{"formula": "cubic AlGa3N4", "sg": "P-43m", "xc": "PBE+D3", "calculated band gap [eV]": 2.2, "expt.": "Al0.25Ga0.75N (alloy, amorphous): optical gap 4.1 eV (film, from transmission cutoff near 300 nm, UV-visible transmission)"}
{"formula": "monoclinic WMoS2Se2", "sg": "Pm", "case": "2D sheet, number of layers: 3", "xc": "HSE06@PBE", "remark": "doubtful: the step to a band edge, which was taken from another method's bands, may not hold here", "calculated band gap [eV]": 0.7, "expt.": "WMoS2Se2 (alloy, P63/mmc): optical gap 1.74 eV (nanostructure, UV-Vis absorbance)"}
{"formula": "monoclinic GeSi2N4", "sg": "P2_1/m", "case": "(010) slab, film 5.9 angstroms in thickness", "xc": "HSE06", "calculated band gap [eV]": 2.8}
{"formula": "orthorhombic SiSeS", "sg": "I2_12_12_1", "xc": "HSE06", "calculated band gap [eV]": 3.5}
{"formula": "rhombohedral TaVC2", "sg": "R-3m", "case": "(10-10) slab, film 5.3 angstroms in thickness", "xc": "PBE", "calculated band gap [eV]": 0.0}
{"formula": "tetragonal Pb4TeSSe2", "sg": "P4mm", "xc": "PBEsol", "calculated band gap [eV]": 0.3}
{"formula": "hexagonal diamond (C)", "xc": "HSE06@PBE", "calculated band gap [eV]": 4.4, "expt.": "C (diamond, Fd-3m): band gap 5.5 eV (298 K)"}
{"formula": "hexagonal K2Be2AsP", "sg": "P-6m2", "case": "(11-20) slab, film 5.7 angstroms in thickness", "xc": "HSE06@PBE", "calculated band gap [eV]": 2.2}